At the r²SCANh level, CdSb in Pbca (on the r2SCAN+rVV10 structure) shows a computed minimum direct band gap of 0.95 eV.

Measurements on Sn3N4 (Fd-3m) find a bulk modulus of 149 GPa (γ, spinel, equation of state). According to rVV10, γ-tritin tetranitride has a compression modulus of 149 GPa.

At the B3LYP level, antifluorite diberyllium carbide shows a C33 of 607 GPa, a C44 of 204 GPa and a C66 of 204 GPa.

Experimentally, In2O3 (Ia-3) has an electronic permittivity of 4.08 (single crystal). According to PBEsol, bixbyite diindium trioxide in Ia-3, no. 206 has a high-frequency dielectric constant of 4.92.

In the lab, LiBr (Fm-3m) shows a bulk modulus of 23.8 GPa (NaCl structure, 298 K, adiabatic). According to PBEsol, Reuss's bound at 300 K, on the crystal relaxed again in that, rocksalt lithium bromide has a compression modulus of 24 GPa.

Experimentally, PbTe (Fm-3m) has a smallest direct gap of 0.32 eV (rocksalt, 300 K, direct). At the LC-ωPBE level, rocksalt lead monotelluride (at the r2SCAN+rVV10 geometry) shows a computed minimum direct band gap of 4.80 eV.

As measured, CsSbSe2 (P21/c) has a volume of 35.65 Å³/atom (diffraction). According to HSEsol, CsSbSe2 in P21/c, no. 14 has an average volume per atom of 35.0 Å^3/atom.

In experiments on Mg(OH)2 (P-3m1), the highest zone-centre phonon is 3698 cm⁻¹ (brucite, powder, FTIR). At the LDA level, brucite Mg(OH)2 in P-3m1 (remark: without LO-TO splitting) shows an ω_max(Γ) of 3639 cm-1.

In the lab, GaS (P63/mmc) shows an electronic permittivity of 6.54 (beta, hexagonal layered, single crystal, in the basal plane, 300 K, refractive index dispersion from transmission and reflection). At the PBE level, β-GaS in P63/mmc shows a high-frequency dielectric constant of 5.29.

According to RPBE, lithium metagermanate in Cmc21, no. 36 (remark: the highest of several in any direction) has a LO phonon frequency at Γ of 835 cm-1.

Experimentally, Fe2B2O5 (P-1) has a = 3.239, b = 6.168, c = 9.387 Å (single crystal, single-crystal X-ray diffraction, on the paper's own axes). At the revPBE level, iron(II) pyroborate in P-1, no. 2 shows an a of 3.184 Å, a cell length b of 6.603 Å, a cell parameter along the c axis of 9.028 Å, an angle between the b and c axes of 103.40 degrees, a lattice angle β of 88.91 degrees and a γ of 93.88 degrees.

Experiment gives Ba2YGaTe5 (Cmc21) a volume of 34.73 Å³/atom (153 K, diffraction). According to revPBE+D3, Ba2YGaTe5 in Cmc21, no. 36 has an average volume per atom of 34.0 Å^3/atom.

In experiments on Cu3NbSe4 (P-43m), the band gap is 2.14 eV (powder, optical absorption). At the HSE06 level, sulvanite copper niobium selenide in P-43m, no. 215 (using the r²SCAN-relaxed structure) shows a computed Eg of 2.20 eV.

Experiment gives Nb3Sn (Pm-3n) a volume of 18.49 Å³/atom (diffraction). At the r²SCAN+D3 level, A15 niobium-three-tin in Pm-3n, no. 223 shows an average volume per atom of 18.4 Å^3/atom.

Experimentally, Sr (Fm-3m) has a C11 of 14.7 GPa (single crystal, 298 K), a C12 of 9.9 GPa (single crystal, 298 K) and a C44 of 9.9 GPa (from measured phonon spectra). At the r²SCAN+rVV10 level, Sr in Fm-3m (remark: from a calculation that gave no moduli) shows a C11 of 11.9 GPa, a C12 of 11.5 GPa, a C13 of 11.5 GPa, a C33 of 11.9 GPa, a C44 of 13.0 GPa and a C66 of 13.0 GPa.

In experiments on CsTmCdTe3 (Cmcm), the band gap is 2.01 eV (orthorhombic). According to rev-vdW-DF2, CsTmCdTe3 in Cmcm, no. 63 (remark: 4f levels left out) has a computed minimum direct band gap of 1.44 eV.